tetragonal YAg₂Al₂ (#139) by DFT-r2SCAN → E_f -0.3 eV atom⁻¹
cubic Au₂Se (#224) by DFT-PBEsol (remark: doubtful) → average nearest-neighbour interatomic distance 2.382 Å
orthorhombic MgCu₂ZnO₄ (#25) by DFT-HSE06 (remark: doubtful) → net magnetic moment μ 0.0 μB/atom
rhombohedral LiLaO₂ (#166) by DFT-PBEsol → hole conductivity effective mass (directional harmonic mean) 0.972 m_0
monoclinic Cu₃Co₅O₈ (#12) by DFT-r2SCAN → largest atomic spin magnetic moment 2.620 Bohr magnetons
rhombohedral MnBO₃ (#167) by TM → net magnetic moment μ 0.8 μB/atom
HfTe (P-6m2) by PBEsol+SOC → average DOS within approximately ±0.2 eV of the Fermi level 0.139 states/eV per atom
tetragonal MgAg₂SnSe₄ (#121), -1.5% equibiaxial strain in (110) by DFT-HSE06 → out-of-plane strain normal to (110) 1.469 %
Be2HgSe3 (Cc) by DFT-PBEsol → E_f -0.6 eV atom⁻¹
Fe2Ga2O5 (P-3m1), spins alternating (11-20) planes by DFT-HSE06 → net magnetic moment μ 0.0 μB/atom
trigonal W₂Mo₂Se₃Te₅ (#156), biaxially strained by -4.5% in the (0001) plane, cell otherwise fixed by rev-vdW-DF2 → calculated minimum direct band gap 0.740 eV
orthorhombic Li₂HgGeS₂Se₂ (#42), -2% equibiaxial strain in (001) by DFT (LDA) → average electron effective mass 0.17 m_0
orthorhombic MnCoSi (Pnma), +2% uniaxial strain along [010] by DFT-r2SCAN → average DOS within approximately ±0.4 eV of the Fermi level 0.297 states/eV per atom, spin polarisation of the electronic states near the Fermi level 4.13 %, largest atomic spin magnetic moment 3.445 Bohr magnetons, E_strained − E_unstrained 2.817 meV per atom, uniaxial tensile stress (negative in compression) 3.887 GPa [measured: unstrained MnCoSi (TiNiSi type, Pnma): ordered moment 2.6 μB (for Mn)]
orthorhombic Mg₂Hf₂SbAs (#63), -0.5% equibiaxial strain in (001) by PET-OMat-S (machine-learned potential) → E_strained − E_unstrained 0.532 meV per atom, direction-averaged in-plane stress σip (positive for tension) -0.779 GPa
L12 VCo₃, +3% equibiaxial strain in (111) by DFT-r2SCAN → lattice parameter along the a axis 3.531 Å, ρ_calc 8.598 g/cc, average nearest-neighbour interatomic distance 2.461 Å, smallest first-neighbour distance of cobalt 2.461 Å, maximum distance from Co to its first-shell neighbors 2.532 Å, out-of-plane strain normal to (111) -1.377 % [measured: unstrained VCo3 (Pm-3m): a = 3.564 Å (polycrystal, X-ray diffraction)]
CaAu5Ga2 (Immm) by DFT-r2SCAN → ρ_calc 12.28 g/cc, average nearest-neighbour interatomic distance 2.599 Å, lattice parameter along the a axis 4.076 Å, b 7.207 Å, c-axis length 10.72 Å, mean Ga-site bond distance (CN = 7) 2.670 Å
orthorhombic Li₂AuTaSe₂S₂ (#42) by DFT-HSE06 → average electron effective mass 0.37 m_0
Ga3AlNAs3 (P3m1) by DFT-r2SCAN → average volume per atom 20 Å3/atom
rhombohedral Pb₃Sn₂SSe₄ (#160) by DFT-r2SCAN (remark: doubtful: the gap is so narrow that the bands may be inverted) → hole conductivity effective mass (directional harmonic mean) 0.081 m_0
NaGaPH (P63mc) by WC (remark: doubtful: it includes the strain energy of another functional's geometry) → E_f -0.4 eV atom⁻¹
KMg4Bi3 (P4/mmm) by DFT-r2SCAN → calculated bandgap 0.8 eV
orthorhombic CuPt₂IrAl₄ (#65) by DFT-r2SCAN → E_f -0.8 eV atom⁻¹
orthorhombic TiPtGe₂ (#26), +3% strain along [010], no Poisson relaxation by DFT-r2SCAN → average DOS within approximately ±0.2 eV of the Fermi level 0.537 states/eV per atom
rhombohedral SmCsSe₂ (#166) by PET-OMat-S (machine-learned potential) → average volume per atom 34 Å3/atom
tetragonal La₄PSe₃ (#139) by r2SCAN+D3(BJ)-ATM → average DOS within approximately ±0.2 eV of the Fermi level 0.486 states/eV per atom
trigonal NbSnPtS₆ (#156) by r2SCAN+rVV10 → lattice parameter along the a axis 3.532 Å, c-axis length 17.12 Å, ρ_calc 5.380 g/cc, average nearest-neighbour interatomic distance 2.477 Å, smallest first-neighbour distance of tin 2.537 Å, maximum distance from Sn to its first-shell neighbors 2.538 Å
hexagonal TiPdS₂ (#187) by OFR2 → E_f -1.0 eV atom⁻¹
monoclinic Pb₃ZrTi₂O₉ (#6), uniaxial strain ε = +0.8% along [001] by DFT-PBEsol (remark: doubtful) → average electron effective mass 0.99 m_0
Ru4IrCo (P3m1), -0.8% uniaxial strain along [11-20] by PBEsol+DMFT → calculated bandgap 0.0 eV
hexagonal Pt₂Ga (#194) by PET-OMat-S (machine-learned potential) → bulk modulus B 195 GPa
L12 Fe₃Ga, uniaxial strain ε = -0.75% along [111] by PET-OMat-S (machine-learned potential) → average volume per atom 12 Å3/atom [measured: unstrained Fe3Ga (Pm-3m): volume 12.67 Å³/atom (diffraction)]
Au2SnSb (P-6m2) by DFT-r2SCAN → average DOS within approximately ±0.2 eV of the Fermi level 0.406 states/eV per atom